{"formula": "Y5Ge3O", "sg": "P6_3/mcm", "xc": "r²SCAN", "lattice parameter a [angstrom]": 8.434, "lattice constant c [angstrom]": 6.285}
{"formula": "L12 Fe3Ge", "measured": "ordered moment = 2.2 μB (for Fe, by magnetisation measurements)", "xc": "GGA-PBEsol", "density of electronic states g(E) within roughly 0.4 eV on either side of the Fermi level [states/eV per atom]": 0.919, "DOS spin polarization near E_F [%]": -51.67, "largest on-site spin moment [μB]": 2.144}
{"formula": "La6AgIn5", "case": "(010) film, about 8 Å thick ({110} on the underlying cubic axes), with Sn for the outermost In", "xc": "HSE", "calculated E_g [eV]": 0.00}
{"formula": "Zr4Ru3PtGe4", "sg": "Pm", "xc": "GGA-PBEsol", "E_form [eV/atom]": -0.85}
{"formula": "V3Al2C", "sg": "P4_132", "xc": "PET-MAD-S 1.6 (machine-learned potential)", "G_H [GPa]": 128.3, "aggregate Young's modulus Y (VRH) [GPa]": 309.0, "single-crystal elastic constant C11 [GPa]": 323.4, "single-crystal elastic constant C12 [GPa]": 99.72, "single-crystal elastic constant C44 [GPa]": 140.6, "Poisson's ratio ν_H in the Hill approximation": 0.204}
{"formula": "NaTlCdTe2", "sg": "C2/m", "case": "neutral Tl vacancy, relative to the pure elements, supercell of 30 atoms", "xc": "r2SCAN+SOC", "remark": "doubtful: it includes the strain energy of another functional's geometry", "formation enthalpy [eV]": 1.15}
{"formula": "MgZrIrIn(110) surface", "sg": "F-43m", "case": "9.3 Å thin film", "xc": "GGA-PBEsol", "electron work function [eV]": 3.90}
{"formula": "Rb2GeBr2I2(001) surface", "sg": "I4/mmm", "case": "9.1 Å thin film", "xc": "TM", "remark": "doubtful: it includes the strain energy of another functional's geometry", "surface formation energy [J/m^2]": 0.09}
{"formula": "WSi2C3", "sg": "P3m1", "case": "neutral C vacancy (next to 3 Si and 1 W), 24-atom supercell", "xc": "GGA-PBEsol", "density of electronic states g(E) within roughly 0.4 eV on either side of the Fermi level [states/eV per atom]": 0.375}
{"formula": "Fe8Pt", "sg": "I4/mmm", "xc": "HSE", "density of electronic states g(E) within roughly 0.4 eV on either side of the Fermi level [states/eV per atom]": 0.443, "DOS spin polarization near E_F [%]": -47.93, "largest on-site spin moment [μB]": 3.184}
{"formula": "Ca4BiTe2Br", "sg": "I4/mmm", "xc": "PET-OMAD-S (machine-learned potential)", "E_form [eV/atom]": -1.51}
{"formula": "Ce2AuP2O", "sg": "C2/m", "measured": "volume = 20.25 Å³/atom (293 K, diffraction)", "xc": "MACE-MPA-0 (machine-learned potential)", "average volume per atom [Å3/atom]": 19.7}
{"formula": "HfInSe2", "sg": "R3m", "xc": "GGA-PBEsol", "lattice parameter a [angstrom]": 3.619, "lattice constant c [angstrom]": 25.36, "theoretical density [g/cm³]": 7.814, "avg. NN distance r_NN [angstrom]": 2.808, "shortest interatomic distance [angstrom]": 2.656}
{"formula": "Mg3RhPd2Ga3", "sg": "P-62m", "case": "Cu substituting for Mg, 1 in 9", "xc": "LDA", "density of electronic states g(E) within roughly 0.4 eV on either side of the Fermi level [states/eV per atom]": 0.413}
{"formula": "K2TaNbO6", "sg": "Imm2", "xc": "GGA-PBEsol", "average volume per atom [Å3/atom]": 12.7}
{"formula": "Sc4RuPd3", "sg": "P4/mmm", "case": "Ir substituting for Ru, 1 in 4", "xc": "HISS", "density of electronic states g(E) within roughly 0.4 eV on either side of the Fermi level [states/eV per atom]": 0.393}